Simulation summary

Y2N (R-3m)
functional: r2SCAN
bulk modulus: 80 GPa

CaAs2P (P-1, no. 2)
functional: r2SCAN
bulk modulus: 48 GPa

Hf3GaC2 (P63/mmc, no. 194)
functional: r2SCAN
bulk modulus: 170 GPa

rock salt ScC
functional: r2SCAN
bulk modulus: 161 GPa

Y3ThN4 (Cmmm)
functional: r2SCAN
bulk modulus: 171 GPa

Ba2Bi2O5 (P21/c, no. 14)
functional: r2SCAN
bulk modulus: 48 GPa

CaCu6Ge2 (P4/mmm, no. 123)
functional: r2SCAN
bulk modulus: 105 GPa

MgTa2Ni9 (P4/mmm)
functional: r2SCAN
bulk modulus: 204 GPa

MAX-phase Ti2GaN
functional: r2SCAN
bulk modulus: 172 GPa
expt.: bulk modulus 189 GPa (powder, synchrotron XRD in a diamond anvil cell to 50 GPa)

SrGa2O4 (P21/c, no. 14)
functional: r2SCAN
bulk modulus: 83 GPa

ZrOsGe (P-62m, no. 189)
functional: r2SCAN
bulk modulus: 213 GPa

Ru2Si (Pnma, no. 62)
functional: r2SCAN
bulk modulus: 281 GPa